DFT results

The (110) surface of Zr4VCN4 (I4mm) (6.8 Å film) was studied in r²SCAN, where its surface energy γ equals 1.5 J m-2.

hexagonal ZrGe2 (zirconium digermanide) (P6222) was studied in MS-B86bl, where its DOS near E_F (about ±0.4 eV) equals 0.425 states/eV per atom.

A neutral gallium-site vacancy (VGa) in trigonal UPdGa (P31m) (27-atom cell, from the pure elements) was studied in LDA (remark: doubtful: it includes the strain energy of another functional's geometry), where its defect formation enthalpy ΔH_f equals 2.2 eV.

Silver at the aluminum position (AgAl) in rhombohedral perovskite BiAlO3 (1 in 8) was studied in r²SCAN+rVV10, where its net spin magnetization integrated over the cell equals 2 μ_B and its maximum site-projected spin moment equals 0.821 μ_B.

A (100) slab of tetragonal AgCu7 (I4/mmm) (9.1 Å film) was studied in HSE06, where its computed E_gap equals 0.0 eV.

A (110) slab of tetragonal RhCo (P4/mmm) (9.2 Å film) was studied in GGA-PBEsol, where its DOS near E_F (about ±0.2 eV) equals 1.764 states/eV per atom, its spin polarisation of the electronic states near the Fermi level equals -27.43 % and its maximum site-projected spin moment equals 1.829 μ_B.

The (100) surface of Sc2Cu2Zn (P4/mbm) (3.5 Å film) was studied in GGA-PBEsol, where its electron work function equals 3.5 eV.

Within GGA-PBEsol, a (100) slab of tetragonal Y2Au2Bi (P4/mbm) (7.9 Å film) is found to have a DOS near E_F (about ±0.2 eV) of 0.752 states/eV per atom.

Within GGA-PBEsol, a sheet of Hf2TiSe6 is found to have an electron work function of 5.3 eV.

orthorhombic ordered HgSe0.6Te0.4 (Imm2) was studied in HSEsol, where its computed E_gap equals 0.0 eV.

MoAl5 (R-3c) was studied in LDA, where its DOS near E_F (about ±0.4 eV) equals 0.274 states/eV per atom.

Within optB88-vdW, a (11-20) slab of trigonal ordered Sc0.5Al0.5N (P3m1) (8.3 Å film) is found to have an ionization potential (IP) of 4.4 eV.

Within LDA, orthorhombic Sc2MnRh3 (Cmmm) is found to have a magnetic moment per atom of 0.7 Bohr magnetons per atom.

Within r²SCAN+D4, monoclinic RbLiZnO2 (C2/m) is found to have an E_f of -1.7 eV atom⁻¹.

Within r²SCAN, monoclinic Au8Ag2InSn (C2/m) is found to have a crystal density of 15.33 g/cm3, a mean nearest-neighbour distance of 2.934 Å, a length of lattice vector a of 9.843 Å, a lattice parameter b of 8.850 Å, a unit-cell parameter c of 5.123 Å and an angle between the a and c axes of the conventional cell of 100.6 degrees.

When EuI2 (P21/c) is measured, the formation enthalpy is -574.6 kJ/mol, or -1.985 eV/atom (298 K, Knudsen effusion). Within r²SCAN, SrI2-type europous iodide (remark: doubtful: it includes the strain energy of another functional's geometry) is found to have an E_f of -2.0 eV atom⁻¹.